First-principles data

- In2Ga2Al3N7 (#160): r2SCAN meta-GGA E_f -0.8 eV atom⁻¹
- BaLu2Se4 (#227): MS0 E_f -1.9 eV atom⁻¹
- Cu6Ga2N (#225): MS2 E_f 0.2 eV atom⁻¹
- Na2CdSnS4 (#82): r2SCAN+D3(BJ) (remark: doubtful: it includes the strain energy of another functional's geometry) E_f -1.0 eV atom⁻¹
- Heusler ZrNi2In: AM05 E_f -0.5 eV atom⁻¹
- NaAgPtH6 (P312): HSE06 hybrid DFT E_f -0.2 eV atom⁻¹
- WMoIrAl (#216): r2SCAN meta-GGA E_f -0.3 eV atom⁻¹
- CsRbLi4Cl6 (#12): SOGGA (remark: doubtful: it includes the strain energy of another functional's geometry) E_f -1.9 eV atom⁻¹
- SbTeSe (#12): r2SCAN meta-GGA E_f -0.2 eV atom⁻¹
- ordered Ni4Sn0.5Ge0.5 (#12): BEEF-vdW E_f 0.0 eV atom⁻¹
- Ca2SnSeS2 (#5): DFT-LDA E_f -1.7 eV atom⁻¹
- RbLi2CuS2 (#139): optB88-vdW E_f -1.2 eV atom⁻¹
- Ga7P3N2Sb2 (#160): GGA-PBEsol E_f -0.1 eV atom⁻¹
- AuSn (#11): r2SCAN-L (remark: doubtful: it includes the strain energy of another functional's geometry) E_f -0.1 eV atom⁻¹ [measured: AuSn (NiAs type, P63/mmc): formation enthalpy -30.1 kJ/mol (298 K)]
- CaBi2S4 (Cmcm): r2SCAN meta-GGA E_f -1.0 eV atom⁻¹
- Ga3AlN2As2 (#42): DFT-LDA E_f -0.4 eV atom⁻¹
- TiIrCdAl (#216): r2SCAN+D3(BJ)-ATM E_f -0.5 eV atom⁻¹
- B3P2Sb (#115): r2SCAN+SOC E_f -0.1 eV atom⁻¹
- YCuSn (P63mc): r2SCAN meta-GGA E_f -0.7 eV atom⁻¹
- Zr4CdGa (#97): rev-vdW-DF2 (remark: doubtful: it includes the strain energy of another functional's geometry) E_f -0.2 eV atom⁻¹
- Sr2BiSbO6 (#148): r2SCAN+rVV10 E_f -2.3 eV atom⁻¹
- Al2SiSe (I-42d): GGA-PBEsol E_f -0.3 eV atom⁻¹
- ScNb2B6 (#191): r2SCAN meta-GGA E_f -0.9 eV atom⁻¹
- Zr3Pt (Pm-3n): r2SCAN meta-GGA E_f -0.6 eV atom⁻¹
- Ba2CdF6 (#71): SevenNet-0 (machine-learned potential) E_f -3.3 eV atom⁻¹
- HfFeGa5 (#123): PET-OMat-S (machine-learned potential) E_f -0.3 eV atom⁻¹
- IrRh2Pt (I-4m2): r2SCAN meta-GGA E_f 0.0 eV atom⁻¹
- M-YTaO4 (C2/c): HSE06 hybrid DFT (remark: doubtful: it includes the strain energy of another functional's geometry) E_f -3.4 eV atom⁻¹ [measured: formation enthalpy -2067 kJ/mol, or -3.571 eV/atom (powder, 298 K, oxide melt solution calorimetry)]
- PdCu2Sn4 (#166): r2SCAN meta-GGA E_f -0.1 eV atom⁻¹
- Ca4Cd4Si3Ge (I4mm): GGA-PBEsol E_f -0.4 eV atom⁻¹
- Mg2HfZrN4 (#10): HSE06 hybrid DFT E_f -1.5 eV atom⁻¹
- In5Sb3Te3 (#25): vdW-DF-cx (remark: doubtful: it includes the strain energy of another functional's geometry) E_f -0.1 eV atom⁻¹